Calculated properties

| formula | symmetry | case | expt. | functional | remark | result |
|---|---|---|---|---|---|---|
| cubic perovskite MgAgF3 | - | - | - | r2SCAN+rVV10 | - | B_0 97 GPa |
| GeNb3S6 | P63/mcm | - | - | DFT-r2SCAN | - | minimum eigenvalue of the electron-phonon resistivity tensor ρ_e-ph at room temperature 61.34 μΩ·cm |
| SrV2O5 | Pmmn | temperature: 300 | - | DFT-HSE06 | without scattering by spins | lattice thermal conductivity along the most conductive direction at room temperature from the Boltzmann transport equation with HSE06 8.63 W/m-K; orientation-averaged phonon thermal conductivity at room temperature excluding phonon-isotope scattering (BTE with the HSE06 hybrid functional) 6.41 W/m-K; a-axis lattice thermal conductivity at room temperature (BTE, HSE06) 8.63 W/m-K; BTE-calculated LTC along the b axis at room temperature using HSE06 6.46 W/m-K; phonon thermal conductivity along c at room temperature from Boltzmann transport calculations with the HSE06 hybrid functional 4.08 W/m-K |
| Sn3TiBa4O12 | P4/mmm, tetragonal | - | - | DFT-r2SCAN | - | cell volume per atom 13.8 Å^3/atom |
| triclinic strontium pyrovanadate | - | - | band gap = 2.97 eV (powder, UV-visible absorption edge) | DFT-HSE06 | - | calculated energy gap 5.05 eV |
| kesterite ZnCu2SiTe4 | - | - | ZnCu2SiTe4 (stannite, I-42m): band gap = 1.47 eV (300 K, direct) | HSEsol | - | calculated energy gap 1.36 eV |
| AuPS4 | P-1, triclinic | - | - | rev-vdW-DF2 | - | calculated energy gap 0.90 eV |
| Au2Nd4O9 | Pbcn, orthorhombic | spin-restricted | Au2Nd4O9 (Pbcn): volume = 14.54 Å³/atom (diffraction) | DFT-r2SCAN | - | cell volume per atom 14.7 Å^3/atom |
| K2Li2Te5 | Cmcm | - | - | r2SCAN+rVV10 | - | formation enthalpy -0.82 eV/atom |
| BiSn2Ga(01-15) slab | R3m, rhombohedral | - | - | r2SCAN+rVV10 | - | surface energy σ 0.69 J m⁻² |
| Th3SmN4(100) slab | Pm-3m, cubic | - | - | DFT-r2SCAN | - | surface energy σ 1.22 J m⁻² |
| InKSe2 | Fdd2, orthorhombic | - | InKSe2 (C2/c): band gap = 2.71 eV (film, UV/visible spectroscopy) | r2SCAN+rVV10 | - | calculated energy gap 1.93 eV |
| famatinite-type Cu3AsSe4(102) slab | - | - | - | DFT-r2SCAN | - | vacuum work function 5.37 eV |
| CuZn2InSe4 | I-42m | - | - | a thermal average over PBEsol's bands (fitted to HSE06's) | - | conduction-band conductivity mass m*_σ based on HSE06 band energies 0.127 mₑ |
| Ba2CuSn3 | Fmmm | - | - | r2SCAN+rVV10 | - | shear modulus 30 GPa; elastic modulus (E) 73 GPa |
| Sc2TeI2(0001) slab | R-3m, rhombohedral | - | - | r2SCAN+D4 | - | surface energy σ 0.09 J m⁻² |
| Sn3BaO4 | P-62c, hexagonal | - | - | DFT-r2SCAN | - | calculated density 5.93 g/cm^3; E_compound − E_competing phases 33 meV per atom; cohesive energy 4.75 eV/atom |
| CaHf3N4 | R-3m | - | - | DFT-r2SCAN | - | B_0 225 GPa |
| Mo2O5 (molybdenum pentoxide) | I-4, tetragonal | - | - | r2SCAN+U | - | B_0 144 GPa |
| MgBa2O3 | C2/c, monoclinic | - | - | a photodiode's simulation (drift-diffusion, with HSE06's gap and AMSET on r2SCAN's bands) | - | photodiode f_3dB 1.30 GHz; bandwidth-efficiency product 1.30 GHz; saturation current density J_sat 311.1 A/cm²; photodiode quantum efficiency (QE) at 213 nm 100 % |
| OsTi5(20-1) slab | C2/m, monoclinic | - | - | DFT-r2SCAN | - | vacuum work function 3.51 eV |
| Hf3GeO8 | I-42m, tetragonal | - | - | a photodiode's simulation (drift-diffusion, with HSE06's gap and AMSET on r2SCAN's bands) | for evenly absorbed light, since the calculation absorbs none | saturation current density J_sat 1188.3 A/cm² |
| Li4GeO4 (lithium orthogermanate) | Cmcm, orthorhombic | - | - | DFT-r2SCAN | - | maximum directional lattice thermal conductivity at room temperature from the Boltzmann transport equation with r2SCAN 12.34 W/m-K |
| La2NiSb | Pnma | - | - | DFT-r2SCAN | - | calculated energy gap 0.00 eV |